First-principles data

r2SCAN gives KOsF$_{6}$ (potassium hexafluoroosmate(V)) (R-3m) a softest optical mode frequency at q = 0 (negative if unstable) of -46.87 1/cm.

optB88-vdW gives In2GaAl2As5 (I-4m2) (remark: doubtful: it includes the strain energy of another functional's geometry) a formation enthalpy of -0.39 eV atom⁻¹.

HISS+SOC gives Au2 P1 Rb1 S4 (I222) a bulk modulus B of 17 GPa.

r2SCAN predicts that Al1 Ga1 Se3 Te1 Zn1 (P1) has a reciprocal of the direction-averaged inverse hole effective mass of 0.370 mₑ.

PBEsol gives Cl1 Na2 O6 Sc1 (R-3) a formation enthalpy of -1.14 eV atom⁻¹.

r2SCAN predicts that Co2 Mn1 Sn3 (Cmmm) has an average volume per atom of 17.7 Å³ per atom.

PBEsol predicts that Be2 Mg1 Se3 (Cc) has a theoretical band gap of 2.52 eV.

PBE0-1/3 gives Cs5 F2 H3 (C2/m) (biaxial ε$_{∥}$ = +1.2%, (001) plane) a theoretical direct band gap of 5.178 eV.

HSE06 predicts that C1 Si1 Ti2 (P4/mmm) (uniaxial strain ε = -0.5% along [100]) (remark: without LO-TO splitting) has an ω$_{max}$(Γ) of 563 1/cm.

PBEsol predicts that Al3 Ga1 In2 P4 Sb2 (Cm) has a formation enthalpy of -0.23 eV atom⁻¹.

HSE06 gives Cd1 Ga2 Nb1 (P4/mmm) a formation enthalpy of -0.09 eV atom⁻¹.

PBEsol gives VS (vanadium monosulfide) (Pnma) (biaxial ε$_{∥}$ = +1%, (001) plane) an average volume per atom of 13.1 Å³ per atom. As measured, unstrained VS (Pnma) has a volume of 14.11 Å³/atom (diffraction).

PBEsol predicts that Au3AgNi2 (P4/mmm) has a softest optical mode frequency at q = 0 (negative if unstable) of 58.97 1/cm.

HSE06 predicts that In3GaAl2As6 (Pmm2) has a theoretical direct band gap of 1.242 eV.

r2SCAN predicts that Al3 P1 Sb2 (P3m1) has a softest optical mode frequency at q = 0 (negative if unstable) of 36.33 1/cm.

r2SCAN predicts that SrSF (C2/m) has an electron band mass of 2.51 mₑ.

PBEsol gives ordered SnS$_{0.25}$Te$_{0.75}$ (R-3m) a theoretical band gap of 0.00 eV.

MACE-MPA-0 (machine-learned potential) predicts that InAsO$_{4}$ (indium arsenate) (Cmcm) has a softest optical mode frequency at q = 0 (negative if unstable) of 86.98 1/cm.

LDA predicts that Cu1 Hf1 Nb1 (P4/nmm) has a N(E) within ~0.2 eV of E$_{F}$ of 0.830 states/eV per atom.

PBEsol predicts that ordered Zn$_{2}$SbI$_{0.5}$Br$_{0.5}$ (I-4) has a softest optical mode frequency at q = 0 (negative if unstable) of 32.71 1/cm.

LDA gives Ga1 Ir2 Sc1 (Fm-3m) (biaxial ε$_{∥}$ = +2%, (110) plane) a theoretical band gap of 0.00 eV.

SOGGA gives ordered Sc$_{0.4}$In$_{0.4}$Al$_{0.2}$N (R-3m) a softest optical mode frequency at q = 0 (negative if unstable) of 95.61 1/cm.

HSE06 gives Ge1 Nb1 Pt1 (P6$_{3}$mc) an average volume per atom of 16.0 Å³ per atom.

GW (G₀W₀@HSE06) gives Mg4 Rb1 Sb3 (R-3m) a theoretical direct band gap of 1.855 eV.